formula & space group & system & method & result & expt. \\
\hline
Sc3GeS2 & P-3m1 & cobalt substitutional on germanium (Co_Ge), site fraction 1/4 & DFT-HSE06 & density of states within about 0.4 eV of the Fermi energy 0.360 states/eV per atom & - \\
lanthanum sesquiselenide & P2_1/m & tellurium substitutional on selenium (Te_Se) (4-fold site), site fraction 1/24 & DFT-r2SCAN & substitutional energy 0.96 eV & - \\
CaPdAgSi2 & I-4m2 & (100) surface, 4.2 Å film & DFT-PBEsol & work function φ 3.79 eV & - \\
AuInBi & P6_3mc & (11-20) facet, 4.5 Å slab & PET-OMat-S (machine-learned potential) & E_surf 0.39 J m-2 & - \\
RhPt3Sb8 & R-3 & (0001) facet, 7.4 Å slab & DFT-PBEsol & calculated bandgap 0.00 eV & - \\
Ni4Al & I4/m & (001) facet, 5.3 Å slab & DFT-r2SCAN & work function φ 4.86 eV & - \\
Zr2ZnPd8Ag & Cm & short dopant–dopant distance & DFT-r2SCAN & density of states within about 0.4 eV of the Fermi energy 0.242 states/eV per atom & - \\
MgLaRhGe2 & I-4m2 & strontium substitutional on lanthanum (Sr_La), site fraction 1/5 & DFT-r2SCAN & substitutional energy 1.08 eV & - \\
Hf5TaRu6 & Immm & neutral Ru-on-Hf antisite (site 2 of 3), 24-atom cell, from the pure elements & DFT-r2SCAN & formation energy 2.74 eV & - \\
MnRh6Cd3In2 & Cmmm & - & PBEsol+DMFT & largest local d moment surviving at long times in the paramagnet 4.115 μ_B; max. instantaneous d moment 4.200 μ_B & - \\
α′-gallium sesquisulfide & Cc & lead substitutional on gallium (Pb_Ga) (site 2 of 2), site fraction 1/12 & DFT-HSE06 & calculated width of the largest electronic gap close to EF 1.384 eV; calculated energy gap between occupied and unoccupied states 0.705 eV; total spin magnetic moment of the cell 1 μ_B; maximum spin magnetic moment on a single atom 0.252 μ_B & undoped Ga2S3 (monoclinic, Cc): band gap = 3.05 eV (single crystal, 300 K, thermoreflectance) \\
Rh4NiSi2 & R-3m & - & PET-OMat-S (machine-learned potential) & Hill shear modulus 83.92 GPa; Young's modulus E in the Hill approximation 221.8 GPa; C11 317.8 GPa; C12 174.9 GPa; C13 142.8 GPa; C33 312.9 GPa & - \\